Computed values

## rhombohedral Se2 Te3 Zn5 [R3m, No. 160]
Stillinger-Weber (force field) results
incompressibility: 73 GPa

## monoclinic K1 La1 S4 Si1 [P2_1/m, No. 11], -1.5% uniaxial strain along [100], other dimensions held
BLYP+D3(BJ) results
computed direct band gap: 2.770 eV

## AsSbO4 [Pnna]
r2SCAN results
remark: doubtful
reciprocal of the direction-averaged inverse hole effective mass: 1.759 m₀

## monoclinic Hf1 Pt2 Si1 [P2_1/m, No. 11]
PET-OMat-S (machine-learned potential) results
remark: doubtful: it relaxed to a cell whose proportions differ from the given one's by over 8%
incompressibility: 144 GPa

## monoclinic Al1 B1 N2 [Cm, No. 8], +1.6% biaxial strain in the (100) plane
LDA results
energy difference ΔE with respect to the unstrained lattice: 7.915 meV/atom
average in-plane normal stress (+ tensile, − compressive): 9.066 GPa

## cubic Cd1 Ni3 O4 [Pm-3m, No. 221], +1% uniaxial strain along [111], other dimensions held
PBE results
density of states within about 0.2 eV of the Fermi energy: 0.214 states/eV per atom

## hexagonal Hf1 N2 V1 [P-6m2, No. 187]
LDA results
formation energy from the elements: -1.7 eV/atom

## orthorhombic Ni1 Pt3 Si4 [Cmc2_1, No. 36], -3% biaxial strain in the (001) plane
PW91 results
computed electronic band gap: 0.0 eV

## HfGeO4 [Cmmm]
HSE06 results
computed electronic band gap: 3.4 eV

## rhombohedral Hf3 Mo1 N6 W1 Zr1 [R3, No. 146]
r2SCAN results
density of states within about 0.4 eV of the Fermi energy: 0.390 states/eV per atom

## tetragonal O6 Pb2 Sn1 Ti1 [P4mm, No. 99]
SevenNet-l3i5 (machine-learned potential) results
formation energy from the elements: -1.8 eV/atom

## monoclinic Mo2 Se7 Te1 W2 [Cm, No. 8], +0.75% biaxial strain in the (100) plane
r2SCAN+rVV10 results
average volume per atom: 22 A^3/atom

## tetragonal Pb2 S1 Se1 [P4/nmm, No. 129]
LDA results
average volume per atom: 26 A^3/atom

## tetragonal Cd1 Mg1 Te2 [I-42d, No. 122]
PET-OMAD-S (machine-learned potential) results
average volume per atom: 34 A^3/atom

## rhombohedral C1 N4 Ti3 V2 [R3m, No. 160], at 9 GPa
PBEsol results
density of states within about 0.2 eV of the Fermi energy: 0.469 states/eV per atom

## rhombohedral Ir1 Mo3 O8 [R-3, No. 148], -0.8% biaxial strain in the (0001) plane
r2SCAN results
density of states within about 0.4 eV of the Fermi energy: 0.217 states/eV per atom
spin polarization P close to the Fermi level: 83.93 %
largest atomic spin magnetic moment: 1.073 μB

## trigonal Hf1 S3 Se1 Zr1 [P3m1, No. 156]
r2SCAN+rVV10 results
remark: without LO-TO splitting
highest phonon wavenumber at q = 0 (without LO–TO splitting): 336 cm^-1

## orthorhombic As4 Mo2 Ta1 W1 [Pmm2, No. 25]
r2SCAN results
formation energy from the elements: -0.3 eV/atom

## Ag5Ge2 [R-3m]
MACE-MPA-0 (machine-learned potential) results
lowest zone-centre optic mode frequency (negative when imaginary): 50.08 cm^-1

## cubic K2 Nb1 O6 Ta1 [Fm-3m, No. 225]
PBEsol results
remark: doubtful
reciprocal of the direction-averaged inverse hole effective mass: 1.445 m₀

## Te [Pmc21]
PBEsol results
remark: doubtful
computed electronic band gap: 0.0 eV
expt.: Te (P3121): band gap = 0.34 eV (300 K)

## RuNiAl2 [P4/mmm], +1% biaxial strain in the (001) plane
PBEsol results
average volume per atom: 13 A^3/atom

## Hg2SSe [P3m1], +1% uniaxial strain along [0001]
PBEsol results
average volume per atom: 27 A^3/atom

## trigonal sulfur [P3_221, No. 154]
r2SCAN results
average volume per atom: 27 A^3/atom
expt.: S (Fddd): volume = 25.52 Å³/atom (diffraction)

## half-Heusler ScPtSb [F-43m]
r2SCAN results
Voigt–Reuss–Hill shear modulus: 59.37 GPa
Hill Young's modulus EH: 153.2 GPa
C11: 187.5 GPa
C12: 89.25 GPa
C44: 67.39 GPa

## tetragonal Mg3 O5 Sn2 [I4/mmm, No. 139]
revPBE results
effective mass of electrons: 0.29 m₀

## HfZrS4 [P4/nbm]
MS2 results
computed direct band gap: 1.051 eV

## Fe2P-type barium chloride
PET-MAD-S 1.6+D3(BJ) (machine-learned potential) results
average volume per atom: 29 A^3/atom
expt.: BaCl2 (Fm-3m): volume = 32.95 Å³/atom (diffraction)

## hexagonal Bi2 Co3 Cr3 [P-6m2, No. 187]
MACE-MPA-0 (machine-learned potential) results
lowest zone-centre optic mode frequency (negative when imaginary): 73.79 cm^-1

## Zn7S3Se2Te2 [Imm2]
SevenNet-l3i5 (machine-learned potential) results
remark: without LO-TO splitting
highest phonon wavenumber at q = 0 (without LO–TO splitting): 292 cm^-1

## argutite (germanium dioxide), -1.5% uniaxial strain along [001]
PET-OMAD-S (machine-learned potential) results
average volume per atom: 9 A^3/atom
expt.: unstrained GeO2 (P42/mnm): volume = 9.20 Å³/atom (diffraction)

## hexagonal Mo1 N2 Zr1 [P-6m2, No. 187], -0.5% uniaxial strain along [1-100]
PBE results
average lateral strain: 0.160 %